Calculated properties

At the MACE-MPA-0 (machine-learned potential) level, Pb2BiNbO6 (space group P4/mmm) (remark: without LO-TO splitting) shows a highest zone-center phonon of 690 cm-1. At the PBEsol+D3(BJ) level, Al2NP (space group P3m1) (remark: without LO-TO splitting) shows a highest zone-center phonon of 653 cm-1. According to DFT-PBE, B2 MgAu (space group Pm-3m, #221) (under biaxial strain of -3% in the (111) plane) (remark: without LO-TO splitting) has a highest zone-center phonon of 225 cm-1. At the DFT-PBEsol level, NbCuCo$_{2}$ (space group P4/mmm, #123) (remark: without LO-TO splitting) shows a highest zone-center phonon of 268 cm-1. In the lab, GeZrO4 (I41/a) shows a highest zone-centre phonon of 802 cm⁻¹ (powder, Raman spectroscopy). According to DFT-PBEsol, GeZrO4 (space group R-3m) (remark: without LO-TO splitting) has a highest zone-center phonon of 563 cm-1. According to PET-OMat-S (machine-learned potential), BaHg (space group Pm-3m, #221) (under biaxial strain of +1% in the (001) plane) (remark: without LO-TO splitting) has a highest zone-center phonon of 61 cm-1. At the GFN1-xTB (tight binding) level, ordered InP$_{0.5}$As$_{0.5}$ (space group Pm, #6) (remark: without LO-TO splitting) shows a highest zone-center phonon of 335 cm-1. At the EAM (force field) level, TaW$_{6}$Mo (space group R-3m, #166) (remark: without LO-TO splitting) shows a highest zone-center phonon of 229 cm-1. At the PET-OMat-S (machine-learned potential) level, La$_{2}$CoCuSb$_{4}$ (space group P-4m2, #115) (remark: without LO-TO splitting) shows a highest zone-center phonon of 185 cm-1. At the DFT-PBEsol level, AgSn$_{2}$As$_{2}$ (space group R-3m, #166) (remark: without LO-TO splitting) shows a highest zone-center phonon of 166 cm-1. In the lab, unstrained MoSi2 (I4/mmm) shows a highest zone-centre phonon of 440 cm⁻¹ (Raman scattering). According to DFT-PBE, β-MoSi2 (space group P6222) (+3% biaxial strain in the (0001) plane, other dimensions held) (remark: without LO-TO splitting) has a highest zone-center phonon of 385 cm-1. At the DFT-PBE level, ordered Sn$_{0.5}$Ge$_{0.5}$ (space group Pmma, #51) (shear strain of +1.5% between the [100] and [010] directions) (remark: without LO-TO splitting) shows a highest zone-center phonon of 219 cm-1.